Pd4AgAu3 [R-3m]; DFT-LDA; density of states within about 0.4 eV of the Fermi level 0.794 states/eV per atom
orthorhombic BaMgF4 (barium magnesium fluoride) [Cmcm]; HSE06+BSE; binding energy of the lowest direct exciton 1.270 eV; energy of the lowest bright exciton 8.141 eV; refractive index at 589 nm with excitons 1.543; vs observed: BaMgF4 (Cmc21): refractive index = 1.4724 (at 589 nm, greatest principal value)
cubic Mn4Pd4BiSb3 (manganese palladium bismuth antimonide) [P-43m]; AM05 (remark: doubtful: it includes the strain energy of another functional's geometry); formation energy -0.15 eV/atom
L12 Ni3Co [Pm-3m]; r2SCAN meta-GGA (remark: without LO-TO splitting); highest zone-center phonon frequency 292 cm-1
Sc4HfTiIr6 [C2/m], +1% biaxial strain in the (100) plane, other dimensions held; r2SCAN meta-GGA; calculated band gap 0.00 eV
tetragonal BeZn4Se5 (beryllium zinc selenide) [I-4]; optB88-vdW (remark: doubtful: it includes the strain energy of another functional's geometry); formation energy -0.74 eV/atom
Al [Fm-3m], -2.4% uniaxial strain along [111]; OFR2 (remark: doubtful: the k-mesh, or the interpolation on it, may be too coarse); energy relative to the unstrained cell 4.684 meV/atom; uniaxial stress, positive in tension -4.061 GPa
cubic SrSiF6 [Fm-3m], at the lattice parameters of SrTiF6; HSE06+BSE; binding energy of the lowest direct exciton 2.288 eV; refractive index at 589 nm with excitons 1.367
tetragonal intermetallic AuAg2Zn [I4/mmm]; GGA-PBEsol; lowest optical phonon at the zone centre (negative if imaginary) 94.05 cm⁻¹; resistivity from phonons at 300 K (in the basal plane) 5.189 μΩ cm; resistivity from phonons at 300 K (along c) 5.059 μΩ cm; electron-phonon coupling constant λ 0.310; electrons' mean free path at 300 K 17.48 nm
Rb2GeF4Br2 [I4/mmm]; HSE06 hybrid DFT; calculated smallest direct gap 5.422 eV
HfPtPdAu [I-4m2]; BEEF-vdW; bulk modulus 174 GPa
rhombohedral AcAlF6 (actinium aluminum fluoride) [R-3m], at p = 8 GPa; r2SCAN+D3(BJ)-ATM+SOC; volume 11.4 Å³/atom
CrPt3 [Pm-3m], on the lattice of CrAu3; rMGGAC; net magnetic moment 0.85 μB/atom; vs observed: CrPt3 (Pm-3m): net moment = 0.63 μB/atom (from the magnetisation, on an annealed alloy)
orthorhombic ordered Ta0.5Nb0.5W2 [Cmm2]; vdW-DF2; density of states within about 0.2 eV of the Fermi level 0.567 states/eV per atom
rhombohedral Zn3Cd2Se3Te2 [R3m]; HISS+SOC; mean electron effective mass 0.13 m_e
cubic intermetallic ScAgCuSn [F-43m]; DFT-LDA; density of states within about 0.2 eV of the Fermi level 0.348 states/eV per atom; mean Fermi velocity 7.202 10⁵ m/s
monoclinic BiGa3Se6 (bismuth gallium selenide) [Pm]; rVV10; volume 26.8 Å³/atom
tetragonal Ga4PAs2Sb [I-4]; GFN1-xTB (tight binding) (remark: without LO-TO splitting); highest zone-center phonon frequency 291 cm-1
hexagonal CsMgI3 (cesium magnesium iodide) [P6_3/mmc]; SevenNet-l3i5 (machine-learned potential); volume 44.1 Å³/atom
NiZnTe [F-43m]; GGA-PBEsol; bulk modulus 104 GPa
tetragonal intermetallic LaGaAl3 [I4mm]; GGA-PBEsol; formation energy -0.43 eV/atom
orthorhombic BaS2 (barium sulfide) [Immm], (010) plane strained biaxially by +3.6%, remaining dimensions unchanged; GAM; calculated smallest direct gap 1.651 eV
ZnB2SiO6 [R-3]; MACE-MPA-0 (machine-learned potential); bulk modulus 178 GPa
MgTe [P4/nmm]; MACE-MPA-0+D3(BJ) (machine-learned potential) (remark: doubtful: it relaxed to a cell whose proportions differ from the given one's by over 8%); volume 29.3 Å³/atom; vs observed: MgTe (P63mc): volume = 32.42 Å³/atom (diffraction)
cubic PdAu3N (palladium gold nitride) [Pm-3m]; r2SCAN+rVV10; formation energy 0.60 eV/atom
cubic intermetallic BaAg4La [F-43m]; GGA-PBEsol; bulk modulus 61 GPa
rhombohedral HgCd4SSe4 [R3m], +0.8% isotropic strain within the (0001) plane; HSE06 hybrid DFT; calculated smallest direct gap 0.947 eV; energy relative to the unstrained cell 1.017 meV/atom; mean in-plane stress, positive in tension 0.715 GPa
orthorhombic Ru4Sr2Si3Ge [Amm2]; PET-OMat-S (machine-learned potential); transverse speed of sound in a polycrystal 2.994 km/s; elastic Debye temperature 369.2 K
ZrS2 [Fd-3m]; GGA-PBEsol; formation energy -1.59 eV/atom; vs observed: ZrS2 (P-3m1): formation enthalpy = -135.3 kcal/mol, or -1.956 eV/atom (298 K)
In2AlGa3As4Sb2 [Cm]; GGA-PBEsol; bulk modulus 56 GPa
CuPtSb [F-43m]; rSCAN; density of states within about 0.2 eV of the Fermi level 0.436 states/eV per atom; mean Fermi velocity 9.367 10⁵ m/s
Sc2RuIn [P4/mmm], at 3 GPa; WC; calculated band gap 0.00 eV